Calculated properties

* CuSbC2O6 [R-3], at 3 GPa: GGA-PBE calculated band gap 0.96 eV
* LaTaO4 [P-4m2], on the lattice of YTaO4: GGA-PBE lowest Γ-point phonon frequency excluding acoustic modes (imaginary reported as negative) -183.2 cm-1
* 1T-PtSe2 [P-3m1], -2% biaxial strain in the (0001) plane: PBE+D3(BJ) electronic density of states near the Fermi level (within about 0.2 eV) 0.242 states/eV per atom, elastic strain energy 9.671 meV atom⁻¹, ⟨σ_∥⟩ (tension positive) -3.927 GPa
* GeSi2O6 [C222], -1.6% biaxial strain in the (001) plane: GGA-PBEsol longest Ge–neighbour distance in the first coordination sphere 1.727 Å, (001) out-of-plane strain 1.951 %
* B1 SiC: GGA-PBE E_f 0.51 eV atom⁻¹ [expt.: SiC (phase not stated): formation enthalpy -15 kcal/mol (298 K)]
* Cr3Ni9Al4 [P4/mmm]: GGA-PBE E_f -0.29 eV atom⁻¹
* NaCl-type ScS: BLYP average volume per atom 18.8 A^3/atom [expt.: volume 17.23 Å³/atom (diffraction)]
* Mn2AlP [P2_1]: GGA-PBEsol electronic density of states near the Fermi level (within about 0.2 eV) 0.614 states/eV per atom, spin polarization P close to the Fermi level -27.88 %, largest single-site spin moment (m_max) 1.278 μB